Computed values

| formula | space group | system | method | computed energy gap [eV] | measured |
|---|---|---|---|---|---|
| RbSn2Br5 | I4/mcm | on the r2SCAN+rVV10 structure | CAM-B3LYP | 5.67 | optical gap = 3.2 eV (powder, optical spectroscopy) |
| Ir2S3 | Pbcn | - | r²SCAN+rVV10 | 1.09 | - |
| Tl2S | R3 | - | DFT-PBE | 0.73 | band gap = 1.12 eV (anti-CdI2-type superstructure, optical absorption) |
| Na6 O1 S8 Si3 | P2_1/c | - | revTPSS | 3.73 | Na6 O1 S8 Si3 (monoclinic): band gap = 3.57 eV |
| F4 Mg1 Sr1 | P2_1 | - | r²SCAN0 | 10.45 | - |
| wolframite InTaO4 | P2/c | using the r²SCAN-relaxed structure | an optimally tuned hybrid with spin-orbit coupling | 5.88 | - |
| BaSrTi2O6 | Fm-3m | on the r2SCAN structure | DD-RSH-CAM with spin-orbit coupling | 4.12 | Ba0.5Sr0.5TiO3 (alloy, Pm-3m): optical gap = 3.05 eV (film, spin-coated at 5500 rpm on Si, annealed at 850 C, Tauc plot from reflectance) |
| orthorhombic PbBr2 | - | - | revTPSS | 3.28 | band gap = 4.1 eV (8 K, two-photon excitation spectroscopy) |
| Ba2 Hg1 S5 | Pnma | geometry optimized at the r²SCAN+rVV10 level | B3LYP | 3.08 | - |
| Tl2Hg3Te4 | C2/c | - | DFT-HSE06 | 1.49 | optical gap = 0.9 eV (at an unstated temperature) |
| cubic SiP2O7 | Pa-3 | - | rVV10 | 5.26 | - |
| pyrochlore AgSbO3 | - | - | HSE06+D3 | 2.28 | band gap = 2.3 eV (powder, spectroscopic ellipsometry) |